Experimentally, unstrained KNO3 (R3m) has a volume of 15.04 Å³/atom (123 K, diffraction). When phase III potassium nitrate (+3% uniaxial strain along [1-100]) is calculated with DFT (LDA) (remark: doubtful: it relaxed to a cell whose proportions differ from the given one's by over 8%), the volume is 13 Å³/atom. We ran DFT-PBEsol on B3N2As (Imm2) and found that its volume is 8 Å³/atom.